Mn16NaO32 in Pm was studied in r2SCAN+U, where its bulk elastic modulus equals 138 GPa. Within r²SCAN, Ni3ScGe2 in P63/mmc is found to have a bulk elastic modulus of 142 GPa. Within r²SCAN, sodium sulfide (Na2S) in P63/mmc is found to have a bulk elastic modulus of 31 GPa. In the lab, Na2S (antifluorite, Fm-3m) shows a bulk modulus of 49.4 GPa. Within r²SCAN, Ti4SiC3 in P63/mmc is found to have a bulk elastic modulus of 206 GPa. Ga4CuMn5 in P4/mmm was studied in r²SCAN, where its bulk elastic modulus equals 100 GPa. La3Ba5S8 in R-3m was studied in r²SCAN, where its bulk elastic modulus equals 58 GPa. Within r²SCAN, Ni6O7 in P-1 is found to have a bulk elastic modulus of 182 GPa. MnZrSi in Pnma was studied in r²SCAN, where its bulk elastic modulus equals 127 GPa. Ru2TaTi in Fm-3m was studied in r²SCAN, where its bulk elastic modulus equals 252 GPa. BaRbI3 in R-3 was studied in r²SCAN, where its bulk elastic modulus equals 10 GPa. CaGeN2 in I-42d was studied in r²SCAN, where its bulk elastic modulus equals 126 GPa. Na4PbO4 in P-1 was studied in r²SCAN, where its bulk elastic modulus equals 50 GPa. Within r²SCAN, V8Pt2O15 in C2/c is found to have a bulk elastic modulus of 196 GPa. Within r2SCAN+rVV10, Na2Ti3Cl8 in R3m is found to have a bulk elastic modulus of 31 GPa. double perovskite CrSr2SbO6 in C2/m was studied in r2SCAN+U, where its bulk elastic modulus equals 171 GPa. aluminum monosulfide (AlS) in R3m was studied in r²SCAN, where its bulk elastic modulus equals 25 GPa. Within r2SCAN+rVV10, CoSbS in P213 is found to have a bulk elastic modulus of 125 GPa. Within r²SCAN, BeZnGe2N4 in Pc is found to have a bulk elastic modulus of 195 GPa. Cu2CrTe3 in C2/m was studied in r²SCAN, where its bulk elastic modulus equals 42 GPa. MgAg2SiTe4 in I-4 was studied in r2SCAN+rVV10, where its bulk elastic modulus equals 46 GPa. Ir2SrO6 in P-31m was studied in r²SCAN, where its bulk elastic modulus equals 105 GPa. Within r2SCAN+U, rutile nickel fluoride is found to have a bulk elastic modulus of 125 GPa. When it is measured, the bulk modulus is 119.7 GPa (single crystal, Voigt-Reuss-Hill average of measured single-crystal constants). L21 ZnCo2Ge was studied in r²SCAN, where its bulk elastic modulus equals 187 GPa. Sr2Sc2O5 in C2/m was studied in r²SCAN, where its bulk elastic modulus equals 88 GPa. Within r2SCAN+rVV10, Bi3AcS6 in P21/m is found to have a bulk elastic modulus of 46 GPa. BaBePO4F in Cc was studied in r²SCAN, where its bulk elastic modulus equals 79 GPa. Within r2SCAN+U, Gd2CuS2O14Te2 in P-1 is found to have a bulk elastic modulus of 56 GPa. MgAlH5 in C2221 was studied in r²SCAN, where its bulk elastic modulus equals 51 GPa. Within r²SCAN, Co21Ge2B6 in Fm-3m is found to have a bulk elastic modulus of 231 GPa. Within r²SCAN, GaTiGe in Cmcm is found to have a bulk elastic modulus of 116 GPa. Within r2SCAN+U+rVV10, Cu2Ca2O5 in Pna21 is found to have a bulk elastic modulus of 64 GPa. kalsilite (AlKSiO4) in P63 was studied in r²SCAN, where its bulk elastic modulus equals 65 GPa. Experimentally, AlKSiO4 (P63) has a bulk modulus of 58.6 GPa (powder, synchrotron X-ray diffraction to 6.1 GPa at room temperature).